At the PET-OMAD-S (machine-learned potential) level, cubic CsRbZrCl₆ in F4̄3m (+0.8% uniaxial strain along [110]) shows an energy relative to the unstrained structure of 0.098 meV per atom and a uniaxial stress (tension positive) of 0.120 GPa.

At the PBE0@PBE level, trigonal BaSb₂O₆ (barium antimonate) in P3̄1m shows a computed VBM–CBM gap of 5.2 eV.

According to PET-OMAD-S (machine-learned potential), rock-salt TiN in Fm-3m (-4.5% biaxial strain in the (001) plane, other dimensions held) has a lowest ω_opt(Γ) (< 0 if imaginary) of 521.1 1/cm.

At the LDA level, monoclinic YSc₂Ga₃N₆ in Cm shows a hole effective mass mh* harmonically averaged over directions of 0.718 mₑ.

According to LDA+U, ZnTe (zinc telluride) has a polycrystalline shear modulus in the Voigt-Reuss-Hill approximation of 26.32 GPa, a VRH Young's modulus of 68.22 GPa, a single-crystal elastic constant C11 of 78.46 GPa, a single-crystal elastic constant C12 of 44.45 GPa and a single-crystal elastic constant C44 of 35.26 GPa. Measurements on ZnTe (F-43m) find a shear modulus of 23.5 GPa, a Young's modulus of 61 GPa (literature aggregate value), a C11 of 71.1 GPa (298 K), a C12 of 40.7 GPa (cubic) and a C44 of 31.1 GPa (cubic, single crystal, 298 K).

At the MACE-MPA-0 (machine-learned potential) level, RbF in Pm-3m shows a bulk modulus B of 36 GPa. Experimentally, RbF (rocksalt, Fm-3m) has a bulk modulus of 26.3 GPa (298 K, isothermal, from compiled compressibilities).

At the PBE+D4 level, rhombohedral Bi₈Te₉ in R3̄m (+2.25% biaxial strain in the (0001) plane, other dimensions held) shows an energy relative to the unstrained structure of 10.31 meV per atom and a mean in-plane stress σ∥ (positive = tensile) of 2.021 GPa.

According to Stillinger-Weber (force field), trigonal ZnS (zinc sulfide) in P3m1 (+2.4% biaxial strain in the (0001) plane) has a volume per atom of 20 Å³ per atom. Experimentally, unstrained ZnS (P63mc) has a volume of 19.81 Å³/atom (diffraction).

At the PET-MAD-S 1.6 (machine-learned potential) level, Ba2SnPbO6 in P4/mmm (-3% biaxial strain in the (100) plane, other dimensions held) shows an energy relative to the unstrained structure of 30.76 meV per atom and a mean in-plane stress σ∥ (positive = tensile) of -11.88 GPa.

According to MACE-MPA-0+D3(BJ) (machine-learned potential), trigonal ordered Mg₀.₅Cd₀.₂₅Zn₀.₂₅O in P3m1 (P3m1 order with 30% unlike pairs) has an energy measured from that of the P3m1 ordering with an unlike-pair fraction of 40% of 0.837 meV per atom.

At the LDA level, hexagonal Fe₃SSe₂ in P6₃/mmc shows a mean density of states in a window of roughly ±0.4 eV centred on EF of 1.162 states/eV per atom, a DOS spin polarization near EF of -49.70 % and a maximum atom-resolved spin moment of 2.711 μ_B.

According to PBE, orthorhombic TiSiO₄ (titanium orthosilicate) in Cmmm (+1% biaxial strain in the (001) plane) has a hole effective mass mh* harmonically averaged over directions of 2.110 mₑ, an energy relative to the unstrained structure of 2.270 meV per atom and a mean in-plane stress σ∥ (positive = tensile) of 3.809 GPa.

At the SevenNet-0 (machine-learned potential) level, zinc-blende lithium bromide shows a polycrystalline longitudinal elastic wave velocity vl of 3.441 km/s, a vt (polycrystal) of 1.752 km/s and a ΘD (elastic) of 197.0 K. In experiments on LiBr (rock salt, Fm-3m), the longitudinal speed of sound is 3.624 km/s (295 K, Hill average of single-crystal elastic constants, ultrasonic pulse), the transverse speed of sound is 2.083 km/s (295 K, Hill average of single-crystal elastic constants, ultrasonic pulse) and the Debye temperature is 250.6 K (295 K, from elastic constants, Hill average of room-temperature elastic constants).

According to LAK, GeTe in F-43m has a formation enthalpy of 0.2 eV atom⁻¹. Experiment gives GeTe (R3m) a formation enthalpy of -7.8 kcal/mol (298 K).

At the PBE0 level, triclinic ordered TiSi₀.₅Ge₀.₅N₂O in P1 shows a computed Eg^dir of 4.583 eV.

At the PBE level, orthorhombic ordered Hf₀.₂₅Zr₀.₂₅Ti₀.₅O₂ in C222 (-0.8% uniaxial strain along [001]) (remark: doubtful) shows a hole effective mass mh* harmonically averaged over directions of 2.660 mₑ.

According to TASK, Cr2O3 in R-3c has a maximum atom-resolved spin moment of 2.720 μ_B. When Cr2O3 (R-3c) is measured, the ordered moment is 2.76 μB (corundum, for Cr).

According to PBEsol, orthorhombic Hf₂ZrAl in Pmm2 (-1.6% biaxial strain in the (010) plane) has a maximum first-shell Zr–neighbour separation r_max of 3.170 Å and a lattice strain Δd/d0 of the (010) planes of 1.376 %.

At the LDA level, trigonal Cd₂ZnS₂Se in P3m1 shows a formation enthalpy of -0.7 eV atom⁻¹.

According to HSE06, lithiophilite (lithium manganese phosphate) has a maximum atom-resolved spin moment of 4.611 μ_B. Measurements on it find an ordered moment of 4.29 μB (olivine, for Mn).

At the PET-OMAD-S (machine-learned potential) level, orthorhombic Zr₂PtNi in Amm2 (+0.75% biaxial strain in the (001) plane) shows a volume per atom of 18 Å³ per atom.

At the MACE-MPA-0 (machine-learned potential) level, orthorhombic ordered LiGaSe₀.₅Te₁.₅ in Fmm2 shows a formation enthalpy of -0.6 eV atom⁻¹.

According to PBEsol, monoclinic ordered Ba₀.₅Ca₀.₅Mg₂As₂ in P2/m (-1.6% biaxial strain in the (001) plane) has a maximum first-shell Ba–neighbour separation r_max of 3.200 Å and a lattice strain Δd/d0 of the (001) planes of 0.991 %.

At the RPBE level, tetragonal MoGeSi in I4mm (+2.4% biaxial strain in the (001) plane) shows a volume per atom of 15 Å³ per atom.